formula, symmetry, observed, functional, remark, result
CsLiBe2I4Cl2, P1, -, r²SCAN+rVV10, -, calculated minimum direct band gap 4.89 eV
Ca10Se3F16, Pmm2, -, HSE06, -, calculated minimum direct band gap 2.37 eV
LaRhC2, P41, -, HSE06, -, calculated minimum direct band gap 0.43 eV
TbMgB5O10, P21/c, -, HSE06, 4f levels left out, calculated minimum direct band gap 8.09 eV
Cs3AlO3, P21/c, -, HSE06, -, calculated minimum direct band gap 3.76 eV
MgSiN2, P41212, "MgSiN2 (Pna21): smallest direct gap = 6.35 eV (film, optical transmittance)", HSE06, -, calculated minimum direct band gap 4.96 eV
Be2Si3CN4, Cmc21, -, HSE06, -, calculated minimum direct band gap 5.20 eV; density ρ 3.26 g/cm3; energy above the lowest-energy combination of other phases 37 meV/atom
ZrMo6O20, C2, -, rev-vdW-DF2, -, calculated minimum direct band gap 1.76 eV
KHgI3, Pna21, -, HSE06, -, calculated minimum direct band gap 2.88 eV
RaHfSe3, C2/m, -, HSE06, -, calculated minimum direct band gap 0.57 eV; calculated Eg^SOC 0.38 eV
M'-ErTaO4, -, -, HSE06, 4f levels left out, calculated minimum direct band gap 6.14 eV
BeGaAlTiO6, Cm, -, PBEsol, -, calculated minimum direct band gap 2.56 eV
Pt3As2Se9, P31m, -, r²SCAN+D4, -, calculated minimum direct band gap 0.86 eV
Al2WSiON4, P3m1, -, HSE06, -, calculated minimum direct band gap 3.14 eV
CaMgP2Se6, R3, -, HSE06, -, calculated minimum direct band gap 3.01 eV
Pb3MoO6, Cmc21, -, HSE06, -, calculated minimum direct band gap 3.80 eV; density ρ 7.02 g/cm3; energy above the lowest-energy combination of other phases 32 meV/atom
K2TiMoN4, Pca21, -, HSE06, -, calculated minimum direct band gap 2.70 eV; density ρ 3.36 g/cm3; energy above the lowest-energy combination of other phases -14 meV/atom
chalcopyrite CdSiAs2, -, band gap = 1.55 eV, HSE06, -, calculated minimum direct band gap 1.51 eV
Ti2O3F2, C2/c, -, HSE06, -, calculated minimum direct band gap 4.42 eV
Cu2CdGeTeS3, Cm, -, HSE06, -, calculated minimum direct band gap 1.20 eV; calculated Eg^SOC 1.16 eV
ZnGa4Se5, P-3m1, -, HSE06+D3, -, calculated minimum direct band gap 1.57 eV; calculated Eg^SOC 1.55 eV; density ρ 5.22 g/cm3; energy above the lowest-energy combination of other phases 45 meV/atom
CeThON2, P3m1, -, HSE06, -, calculated minimum direct band gap 2.41 eV
KCaSiS3, C2/m, -, HSE06, -, calculated minimum direct band gap 3.74 eV; density ρ 2.15 g/cm3; energy above the lowest-energy combination of other phases 10 meV/atom
GaAl4N5, P3m1, -, HSE06, -, calculated minimum direct band gap 4.39 eV; calculated Eg^SOC 4.39 eV; density ρ 3.89 g/cm3; energy above the lowest-energy combination of other phases 5 meV/atom
Ge2SbTe2, R3m, -, HSE06, -, calculated minimum direct band gap 0.61 eV
AlS, R-3m, -, HSE06+D3, -, calculated minimum direct band gap 3.21 eV; density ρ 2.34 g/cm3; energy above the lowest-energy combination of other phases 86 meV/atom
BeB2C4, Cm, -, HSE06, -, calculated minimum direct band gap 1.15 eV; density ρ 2.31 g/cm3; energy above the lowest-energy combination of other phases 126 meV/atom
Hf2SnO6, Pbcn, -, r2SCAN, -, calculated minimum direct band gap 4.56 eV
AgScSe2, R3m, -, HSE06, -, calculated minimum direct band gap 2.45 eV
xenotime YPO4, I41/amd, "optical gap = 8.55 eV (powder, 7 K, exciton peak in VUV luminescence excitation spectrum)", HSE06, -, calculated minimum direct band gap 8.10 eV; calculated Eg^SOC 7.87 eV
AgGaSi2As2P2, C2, -, HSE06, -, calculated minimum direct band gap 1.26 eV; calculated Eg^SOC 1.20 eV
MoB2O6, C2, -, HSE06, -, calculated minimum direct band gap 5.86 eV; calculated Eg^SOC 5.85 eV; density ρ 2.47 g/cm3; energy above the lowest-energy combination of other phases 50 meV/atom